Crystal  Space group  System  Theory  Result  experimental value
orthorhombic manganese iron titanium oxide MnFe2TiO6  Pna21  -  r²SCAN+U  calculated Kane parameter Ep for the transition across the lowest direct bandgap 0.01 eV; calculated blueshift of the optical absorption onset from the electronic band gap 0.05 eV; Δn at 589 nm 0.357; refractive index n (λ = 589 nm) 2.90  -
tetragonal ordered Sr0.5Ca0.5BrF  P4mm  -  r²SCAN+rVV10  volume per atom 20.4 Å³ per atom  -
monoclinic strontium lanthanum aluminum oxide Sr2LaAlO5  P21/c  -  HSE06  volume per atom 14.7 Å³ per atom  -
cubic Sc-Zr compound ScZr3  Pm-3m  -  r2SCAN  net magnetization 0.00 μB/atom  -
rhombohedral gallium oxide Ga6O  R-3m  spin-paired calculation  HSE06  calculated electronic band gap 0.10 eV  -
cubic nickel chromium oxide Ni6CrO8  Fm-3m  -  r²SCAN+U  G-modulus 90 GPa; E 232 GPa  -
monoclinic copper chromium disulfide  P21/m  -  r²SCAN+rVV10  highest magnetic moment on any atom 2.65 Bohr magnetons; μ_0M_s 0.00 T; min(E_non-FM) − EFM -28 meV per magnetic atom  CuCrS2 (R3m): ordered moment = 2.37 μB (for Cr, by neutron diffraction)
tetragonal ordered Hf0.75Ti0.25O2  I-42m  -  r2SCAN  net magnetization 0.00 μB/atom  -
cubic ordered Sn0.5Ge0.125Si0.375  P-43m  temperature: 300  Boltzmann equation in the hybrid HSE06  direction-averaged lattice thermal conductivity κ_lat at 300 K from the HSE06 phonon BTE 69.32 W/(m K); lowest principal lattice thermal conductivity (LTC) at 300 K from an HSE06 phonon BTE calculation 69.32 W/(m K); ratio of largest to smallest principal lattice thermal conductivity at 300 K from the phonon Boltzmann equation at the HSE06 level 1.00; mode-averaged phonon linewidth normalized by frequency at 300 K with the HSE06 hybrid functional 0.3 %; off-diagonal fraction κOD/κL at 300 K from phonon Boltzmann transport at the HSE06 level 0.27 %  -
monoclinic lithium triniobate  C2/c  -  HSE06, of the electrons alone, at long wavelengths  birefringence 0.143; n 2.184  -
KSc2ZrO2N2  R-3m  -  r²SCAN+rVV10  optical transmission window width above the lowest-energy plasmon 0.05 eV; width of the hyperbolic energy window 1.19 eV; C* 36; CIE 1976 lightness (L*) 63; redness (a*) -1; b* value 36  -
hexagonal Mg-Hf-Ni-Ga compound Mg3HfNi8Ga4  P-6m2  -  r2SCAN  calculated electronic band gap 0.00 eV  -